Computed values

Co2 Hf1 Ir2 Pb2 Zr1 (space group P-4m2, No. 115) by LDA (VWN) → DOS near E$_F$ (about ±0.2 eV) 0.664 states/eV per atom, spin polarisation near the Fermi level 35.03 %, largest on-site spin moment 0.732 μ_B
Ag1 Pt1 (space group R-3m, No. 166) by DFT (LDA) → DOS near E$_F$ (about ±0.2 eV) 0.736 states/eV per atom, mean Fermi speed 4.953 10⁵ m/s
ReFeRhGe (space group F-43m) by PBEsol+SOC → DOS near E$_F$ (about ±0.2 eV) 1.039 states/eV per atom, largest on-site spin moment 1.932 μ_B, maximum absolute m$_{orb}$ over all atomic sites 0.088 μ_B
Ni1 Sb1 Se4 (space group C2/m, No. 12), P = 1 GPa by rVV10 → DOS near E$_F$ (about ±0.2 eV) 0.600 states/eV per atom
Ga2 Mo1 Ti2 (space group P4/mbm, No. 127) by DFT (PBEsol) → DOS near E$_F$ (about ±0.2 eV) 0.666 states/eV per atom
zinc silicon arsenide (space group I-42d, No. 122), using the SnSiAs$_2$ cell parameters by DFT (PBEsol) → DOS near E$_F$ (about ±0.2 eV) 0.330 states/eV per atom
Cu2 S3 Se3 V2 (space group Pm, No. 6) by TM → DOS near E$_F$ (about ±0.2 eV) 0.573 states/eV per atom
L12 TiPt$_3$ (space group Pm-3m, No. 221) by PBEsol+D3(BJ) (remark: doubtful) → DOS near E$_F$ (about ±0.2 eV) 0.454 states/eV per atom, mean Fermi speed 2.524 10⁵ m/s
Ce1 In2 Pd1 (space group Cmcm, No. 63) by optPBE-vdW (remark: doubtful: the average over energy may be far from the value at the Fermi level itself, and can even change the other way) → DOS near E$_F$ (about ±0.2 eV) 2.180 states/eV per atom
Co4 Ir2 Mo1 Ta1 (space group Cmmm, No. 65), uniaxially strained by +1.5% along [001], zero transverse strain by DFT (PBEsol) → DOS near E$_F$ (about ±0.2 eV) 0.796 states/eV per atom, spin polarisation near the Fermi level 10.09 %, largest on-site spin moment 0.279 μ_B, strain energy per atom 3.815 meV per atom, uniaxial stress (+ tensile, − compressive) 6.712 GPa
Ge1 La1 Ru2 Si1 (space group I4mm, No. 107), +2.25% biaxial strain parallel to (001) by DFT (PBEsol) → DOS near E$_F$ (about ±0.2 eV) 0.463 states/eV per atom, strain energy per atom 15.34 meV per atom, direction-averaged in-plane stress σ$_{ip}$ (positive for tension) 6.194 GPa
Au2 Rh7 (space group P-31m, No. 162) by HSE12s → DOS near E$_F$ (about ±0.2 eV) 0.896 states/eV per atom
CaPt4Ag (space group F-43m) by HISS (remark: doubtful) → DOS near E$_F$ (about ±0.2 eV) 0.400 states/eV per atom
Ag1 Cu7 (space group P-6m2, No. 187), P = 9 GPa by SCAN → DOS near E$_F$ (about ±0.2 eV) 0.299 states/eV per atom
Mn3N2 (space group I4/mmm), +1.5% uniaxial strain along [001] by DFT (PBEsol) (remark: not the ground state) → DOS near E$_F$ (about ±0.2 eV) 0.677 states/eV per atom, spin polarisation near the Fermi level -40.41 %, largest on-site spin moment 2.771 μ_B, strain energy per atom 2.232 meV per atom, uniaxial stress (+ tensile, − compressive) 5.322 GPa [experimental value: unstrained Mn3N2 (I4/mmm): ordered moment = 3.4 μB (for Mn, 11 K, neutron powder diffraction)]
PtNi9 (space group P-6m2), no spin by DFT (r2SCAN) (remark: doubtful: the average over energy may be far from the value at the Fermi level itself, and can even change the other way) → DOS near E$_F$ (about ±0.2 eV) 3.305 states/eV per atom
cadmium germanium arsenide (space group P-4m2, No. 115) by PBEsol+D3 → DOS near E$_F$ (about ±0.2 eV) 0.151 states/eV per atom, mean Fermi speed 4.090 10⁵ m/s
Fe1 Si2 Ti2 (space group C2/m, No. 12), -3% biaxial strain parallel to (001) by mBEEF → DOS near E$_F$ (about ±0.2 eV) 0.462 states/eV per atom, strain energy per atom 31.36 meV per atom, direction-averaged in-plane stress σ$_{ip}$ (positive for tension) -12.41 GPa
In2B2Sb3As (space group P3m1) by r2SCAN+rVV10 → DOS near E$_F$ (about ±0.2 eV) 0.164 states/eV per atom
NbNi5 (space group F-43m), at 3 GPa by DFT (r2SCAN) → DOS near E$_F$ (about ±0.2 eV) 0.703 states/eV per atom
PdTe5 (space group C2/m) by PBEsol+SOC → DOS near E$_F$ (about ±0.2 eV) 0.207 states/eV per atom
Pd1 W1 (space group P4/nmm, No. 129) by MS-PBEl → DOS near E$_F$ (about ±0.2 eV) 1.058 states/eV per atom, mean Fermi speed 2.597 10⁵ m/s
Ca2 Ir4 Si3 Zn1 (space group P-4m2, No. 115) by optB88-vdW → DOS near E$_F$ (about ±0.2 eV) 0.321 states/eV per atom
C2 Nb1 Ta1 (space group P-3m1, No. 164) by DFT (r2SCAN) (remark: doubtful) → DOS near E$_F$ (about ±0.2 eV) 0.488 states/eV per atom
KAsTe3 (space group Immm) by mBEEF → DOS near E$_F$ (about ±0.2 eV) 0.439 states/eV per atom
CaPd2SiP (space group I4mm) by DFT (PBEsol) → DOS near E$_F$ (about ±0.2 eV) 0.449 states/eV per atom
Ga1 Mn3 (space group Pmm2, No. 25) by HSE12s → DOS near E$_F$ (about ±0.2 eV) 0.527 states/eV per atom, spin polarisation near the Fermi level -56.27 %, largest on-site spin moment 4.533 μ_B, structural energy difference relative to the P63/mmc form 111.1 meV per atom [experimental value: Ga1 Mn3 (I4/mmm): ordered moment = 2 μB (powder, for Mn, neutron diffraction)]
Ge2 Hf1 Ta2 (space group P4/mbm, No. 127), uniaxially strained by +2% along [110], zero transverse strain by DFT (r2SCAN) → DOS near E$_F$ (about ±0.2 eV) 0.248 states/eV per atom, strain energy per atom 6.549 meV per atom, uniaxial stress (+ tensile, − compressive) 5.915 GPa
Na2CuSnCl6 (space group R3), at 2 GPa by DFT (r2SCAN) → DOS near E$_F$ (about ±0.2 eV) 0.205 states/eV per atom
Rh2Ag (space group P-3m1) by PBEsol+SOC → DOS near E$_F$ (about ±0.2 eV) 1.168 states/eV per atom
Be2 Hf1 (space group P6/mmm, No. 191), uniaxially strained by +2.25% along [11-20], zero transverse strain by DFT (PBEsol) → DOS near E$_F$ (about ±0.2 eV) 0.552 states/eV per atom, mean Fermi speed 4.800 10⁵ m/s, strain energy per atom 5.075 meV per atom, uniaxial stress (+ tensile, − compressive) 5.638 GPa
Al2 La1 Ni2 (space group P4/nmm, No. 129) by DFT (PBEsol) → DOS near E$_F$ (about ±0.2 eV) 0.751 states/eV per atom